Formula & Space group & System & experiment & Functional & Remark & Result \\
\hline
L10 VIr & P4/mmm & -0.5% biaxial strain in the (100) plane & - & revTPSS & - & near-Fermi-level density of states (DOS, window half-width ≈ 0.2 eV) 1.046 states/eV per atom; average electron speed at the Fermi level 4.558 10⁵ m/s; strain energy per atom 1.447 meV per atom; ⟨σ$_{∥}$⟩ (tension positive) -3.161 GPa \\
Hf$_{2}$N$_{4}$TiZr & Pmmm & - & - & PBEsol+SOC & - & near-Fermi-level density of states (DOS, window half-width ≈ 0.2 eV) 0.360 states/eV per atom \\
As$_{3}$Ga$_{3}$InN & Pm & - & - & r²SCAN & - & near-Fermi-level density of states (DOS, window half-width ≈ 0.2 eV) 0.030 states/eV per atom \\
PtIrNi2Si2 & P3m1 & - & - & GGA-PBEsol & - & near-Fermi-level density of states (DOS, window half-width ≈ 0.2 eV) 0.398 states/eV per atom; Hill-averaged shear modulus G$_{H}$ 53.52 GPa; aggregate Young's modulus Y (VRH) 146.5 GPa; elastic modulus C$_{11}$ 338.5 GPa; elastic modulus C$_{12}$ 205.2 GPa; elastic modulus C$_{13}$ 157.8 GPa \\
AlLaZn & P4/nmm & - & - & revTPSS & - & near-Fermi-level density of states (DOS, window half-width ≈ 0.2 eV) 0.872 states/eV per atom \\
GaO$_{2}$SZr$_{4}$ & P-6m2 & in the unit cell of Zr$_{4}$GaN$_{2}$S & - & AM05 & - & near-Fermi-level density of states (DOS, window half-width ≈ 0.2 eV) 0.840 states/eV per atom \\
CSi$_{5}$ & P3m1 & -1.6% isotropic strain within the (0001) plane & - & HSE & - & near-Fermi-level density of states (DOS, window half-width ≈ 0.2 eV) 0.046 states/eV per atom; strain energy per atom 6.484 meV per atom; ⟨σ$_{∥}$⟩ (tension positive) -3.864 GPa \\
Ga2Al2BSb5 & R3m & - & - & GGA-PBEsol & - & near-Fermi-level density of states (DOS, window half-width ≈ 0.2 eV) 0.035 states/eV per atom; Hill-averaged shear modulus G$_{H}$ 32.18 GPa; aggregate Young's modulus Y (VRH) 81.42 GPa; elastic modulus C$_{11}$ 101.3 GPa; elastic modulus C$_{12}$ 35.83 GPa; elastic modulus C$_{13}$ 31.10 GPa \\
AgAu$_{2}$La & I4/mmm & - & - & r²SCAN & - & near-Fermi-level density of states (DOS, window half-width ≈ 0.2 eV) 0.416 states/eV per atom; average electron speed at the Fermi level 6.672 10⁵ m/s \\
NiPtV & P-6m2 & - & - & vdW-DF & - & near-Fermi-level density of states (DOS, window half-width ≈ 0.2 eV) 0.767 states/eV per atom; average electron speed at the Fermi level 4.025 10⁵ m/s \\
Al$_{2}$As$_{4}$In$_{3}$N & Imm2 & in the unit cell of In$_{3}$Al$_{2}$NP$_{4}$ & - & r2SCAN+rVV10 & - & near-Fermi-level density of states (DOS, window half-width ≈ 0.2 eV) 0.014 states/eV per atom \\
PtS$_{2}$Se$_{2}$W & C2/m & - & - & vdW-DF3-opt2 & - & near-Fermi-level density of states (DOS, window half-width ≈ 0.2 eV) 0.466 states/eV per atom \\
Al$_{5}$RuTi$_{2}$ & Cmmm & - & - & optB88-vdW & - & near-Fermi-level density of states (DOS, window half-width ≈ 0.2 eV) 0.659 states/eV per atom \\
Ba2Ag2CoO2Se2 & I4/mmm & - & ordered moment = 3.97 μB (for Co, 5 K, powder neutron diffraction) & r²SCAN & doubtful: it relaxed to a cell whose proportions differ from the given one's by over 8% & near-Fermi-level density of states (DOS, window half-width ≈ 0.2 eV) 0.053 states/eV per atom; spin polarization around the Fermi energy -24.35 %; largest local spin magnetic moment μ$_{spin}$ 2.537 μ_B \\
MoS$_{6}$TiV$_{2}$ & R3 & - & - & TASK & - & near-Fermi-level density of states (DOS, window half-width ≈ 0.2 eV) 0.691 states/eV per atom \\
Hf$_{3}$N$_{2}$S$_{2}$Zr & P3m1 & in the unit cell of Hf$_{3}$ZrC$_{2}$S$_{2}$ & - & WC & - & near-Fermi-level density of states (DOS, window half-width ≈ 0.2 eV) 0.419 states/eV per atom \\